{"compound": "(110) K2HgO2 surface", "space_group": "#139", "system": "8.3 Å thin film", "method": "BLYP", "ionization potential [eV]": 3.4}
{"compound": "silver (Ag)", "space_group": "#225", "system": "Cu on a lattice site, 1 out of 27", "method": "PET-OMat-S (machine-learned potential)", "substitution energy E_sub [eV]": 0.4}
{"compound": "ordered PtS0.75Se1.25", "space_group": "#156", "method": "rev-vdW-DF2", "remark": "doubtful", "DOS near EF (about ±0.4 eV) [states/eV per atom]": 0.282}
{"compound": "ordered K1.5Na0.5Se", "space_group": "#115", "method": "LDA", "bulk modulus K [GPa]": 22}
{"compound": "Ge2N2O", "space_group": "Cmc21", "system": "(010) surface, 11.7 Å film", "method": "HSE06@PBE", "calculated energy band gap [eV]": 2.9}
{"compound": "LiAgAu2I8", "space_group": "#2", "system": "neutral Au vacancy (site 2 of 2), 24-atom supercell", "method": "PBE+D3(BJ)", "average outward breathing displacement of the defect's nearest neighbours [angstrom]": -0.111, "greatest distance moved by any host atom [angstrom]": 0.903}
{"compound": "beta-indium monoselenide", "system": "sheet, 2-layer", "lab value": "InSe (layered, R3m): electron affinity 4.45 eV (few layers)", "method": "HSE06@PBE", "electron affinity (EA) [eV]": 4.4}
{"compound": "HfNbSe4", "space_group": "#10", "system": "sheet, 2-layer", "method": "r2SCAN+rVV10", "vacuum work function [eV]": 5.1}
{"compound": "Hf2Ge", "space_group": "#140", "system": "neutral Hf vacancy, 24-atom supercell", "method": "GGA-PBEsol", "average outward breathing displacement of the defect's nearest neighbours [angstrom]": -0.005, "greatest distance moved by any host atom [angstrom]": 0.178}
{"compound": "MgCdHgTe3", "space_group": "#21", "method": "PBE+D3(BJ)", "remark": "doubtful: it includes the strain energy of another functional's geometry", "ΔE_mix vs. I-4m2 MgHg2Te3 and I-4m2 MgCd2Te3 [meV atom⁻¹]": 1.259}
{"compound": "zinc-blende ZnS", "space_group": "F-43m", "system": "(110) surface, 3.8 Å film", "lab value": "electron affinity 3.8 eV ((110) face, photoemission ionisation energy minus band gap)", "method": "WC", "electron affinity (EA) [eV]": 3.3}
{"compound": "Na2Li4InSb", "space_group": "#166", "method": "GGA-PBEsol", "atomic volume [Å^3/atom]": 20}
{"compound": "ordered Sn0.25Si0.25Ge0.5", "space_group": "#156", "system": "biaxially strained by +2% in the (0001) plane", "method": "GGA-PBE", "DOS near EF (about ±0.4 eV) [states/eV per atom]": 0.097}
{"compound": "MgIn5", "space_group": "P-62m", "system": "(10-10) surface, 20.2 Å film", "method": "GGA-PBE", "surface energy per unit area [J/m^2]": 0.3}
{"compound": "(100) InGa2N3 surface", "space_group": "#36", "system": "10.0 Å thin film", "method": "HSE06@PBE", "calculated energy band gap [eV]": 2.1}
{"compound": "(0001) beta-silicon nitride surface", "system": "7.3 Å thin film", "lab value": "Si3N4 (amorphous): electron affinity 2.1 eV", "method": "HSE06", "electron affinity (EA) [eV]": 3.4}
{"compound": "ordered Zr0.5Ti0.5Si2", "space_group": "#38", "system": "neutral Ti vacancy, 30-atom supercell", "method": "GGA-PBE", "DOS near EF (about ±0.4 eV) [states/eV per atom]": 0.265}
{"compound": "NaGaSe2", "space_group": "I4/mcm", "system": "neutral Se vacancy, 32-atom cell, from the pure elements", "method": "LDA", "remark": "doubtful: it includes the strain energy of another functional's geometry", "formation energy E_f [eV]": 2.6}
{"compound": "BiSbN2F2", "space_group": "#15", "system": "sheet, 1-layer", "method": "PBE+D3(BJ)", "formation energy [eV/atom]": -0.6}
{"compound": "arsenic telluride (As2Te3)", "system": "sheet", "method": "PBE+D3(BJ)", "electron affinity (EA) [eV]": 3.4}
{"compound": "AuCuO4F2", "space_group": "#5", "method": "PBE+D3(BJ)", "lowest zone-center optical phonon frequency (negative if imaginary) [cm⁻¹]": 81.17}
{"compound": "NiCuAl2", "space_group": "P4/mmm", "method": "GGA-PBEsol", "formation energy [eV/atom]": -0.5}
{"compound": "orthorhombic germanium monosulfide", "space_group": "#62", "system": "sheet, 2-layer", "lab value": "GeS (Pnma): band gap 1.6 eV (nanostructure, 60 layers, absorption edge)", "method": "PBE0@PBE", "calculated energy band gap [eV]": 2.9}
{"compound": "GaB5N5P", "space_group": "P3m1", "method": "GGA-PBE", "length of lattice vector a [angstrom]": 2.780, "length of lattice vector c [angstrom]": 13.97}